MnP-type palladium monosilicide (space group Pnma); r²SCAN; cell volume per atom 14.8 Å3/atom [observed: volume 14.51 Å³/atom (diffraction)]